At the PBE+D3(BJ) level, BiVS2Se2 [P3m1, trigonal] shows a net magnetic moment of 0.14 μB per atom.
At the LDA level, TiWZn6 [P4/mmm, tetragonal] (remark: without LO-TO splitting) shows a highest zone-center phonon frequency of 292 cm⁻¹.
At the PBEsol+U level, ordered ZnS0.5Se0.5 [P-4m2, tetragonal] shows a lowest optical phonon at the zone centre (negative if imaginary) of 78.59 cm⁻¹.
According to r2SCAN+D3(BJ), AgGa [Pm-3m, cubic] has a density of states within about 0.2 eV of the Fermi level of 0.346 states/eV per atom.
At the r2SCAN level, LaMn2F8 [I-42m, tetragonal] shows a net magnetic moment of 0.82 μB per atom.
According to PBEsol, cubic perovskite lanthanum aluminum oxide (uniaxial [001] strain of -2%) has a density of 6.705 g/cm³, a mean distance to the nearest neighbour of 2.025 Å, a shortest distance from La to its first shell of neighbours of 2.645 Å, a longest distance from La to its first shell of neighbours of 2.678 Å and a mean transverse strain of 0.551 %. In the lab, unstrained LaAlO3 (rhombohedral perovskite, R-3c) shows a density of 6.51 g/cm³.
At the PBE level, YGaAl6O12 [P1, triclinic] shows a calculated band gap of 3.74 eV.
At the LDA level, L10 NiFe shows a calculated band gap of 0.00 eV.
According to PET-OMat-S (machine-learned potential), Ti7CN6 [R-3m, rhombohedral] (uniaxial [0001] strain of +2.4%) has a volume of 9.8 Å³ per atom.
At the PBE level, FePt [Imm2] (+5.4% shear strain between [100] and [010]) shows a net magnetic moment of 1.61 μB per atom. Measurements on unstrained FePt (P4/mmm) find a saturation moment per atom of 1.7 μB (magnetization).
At the rev-vdW-DF2 level, Sn4C3Ge [P3m1, trigonal] shows a density of 6.369 g/cm³, a mean distance to the nearest neighbour of 2.258 Å, a lattice constant a of 3.724 Å, a lattice constant c of 12.67 Å and a mean distance from the Sn site to its first shell of neighbours of 2.244 Å.
At the PBEsol level, ordered Cu2Cd0.5Mg0.5SnS4 [P-42m, tetragonal] shows a density of 4.485 g/cm³, a mean distance to the nearest neighbour of 2.327 Å, a lattice constant a of 5.512 Å, a lattice constant c of 10.78 Å and a mean distance from the Mg site to its 4 nearest neighbours of 2.457 Å.
At the HSE06 level, Mn2AsBr [P3m1, trigonal] (4 GPa) shows a largest spin moment on one atom of 3.938 μB.
At the PET-MAD-S 1.6 (machine-learned potential) level, TiMo3CN3 [P3m1, trigonal] shows a bulk modulus of 257 GPa.
According to PBEsol, ordered Ba0.5Ca0.5ZrO3 [P4/mmm, tetragonal] (in the BaSrZr2O6 lattice) has a mean distance to the nearest neighbour of 2.238 Å and a mean distance from the Ca site to its 12 nearest neighbours of 2.902 Å.
At the PET-OMAD-S (machine-learned potential) level, thortveitite (scandium pyrosilicate) [C2/m, monoclinic] shows a volume of 11.5 Å³ per atom. In experiments on it, the volume is 11.47 Å³/atom (diffraction).
At the PBEsol+D3(BJ) level, MgGeCSe [R3m, rhombohedral] (remark: doubtful: it includes the strain energy of another functional's geometry) shows a formation energy of 0.36 eV per atom.
According to PBE0@PBE, ordered W0.5Mo0.5S2 [P-6m2, hexagonal] (uniaxial [11-20] strain of +1.2%) has a calculated band gap of 1.93 eV. Experiment gives unstrained W0.5Mo0.5S2 (alloy, P63/mmc) a band gap of 1.4 eV (photoluminescence at ambient conditions).
According to PBE, NiSiAs [F-43m] has a formation energy of -0.10 eV per atom.
According to PET-OMat-S (machine-learned potential), Na6NAs [P-6m2, hexagonal] has a volume of 21.5 Å³ per atom.
At the PBE+D3(BJ) level, WVS4 [P-3m1] (+2% biaxial strain in the (0001) plane, other dimensions held) shows a mean distance to the nearest neighbour of 2.389 Å, a shortest distance from S to its first shell of neighbours of 2.358 Å and a longest distance from S to its first shell of neighbours of 2.419 Å.
According to WC, TiTaCN [P4/mmm, tetragonal] has a formation energy of -1.40 eV per atom.
At the PBEsol level, a 2D slab of ReWS2Se2 shows a mean distance to the nearest neighbour of 2.422 Å, a height between the outermost atoms of 3.435 Å, a lattice constant a of 3.144 Å, a lattice constant b of 5.564 Å and a mean distance from the Re site to its 6 nearest neighbours of 2.450 Å.
At the rVV10 level, anatase-type tin(IV) oxide shows a shear modulus (Hill average) of 45.30 GPa, a Young's modulus (Hill average) of 122.8 GPa, an elastic constant C11 of 271.6 GPa, an elastic constant C12 of 66.49 GPa and an elastic constant C13 of 105.4 GPa. As measured, SnO2 (P42/mnm) has a shear modulus of 101 GPa (single crystal, Voigt-Reuss-Hill average of ultrasonic elastic constants) and a Young's modulus of 263 GPa (298 K).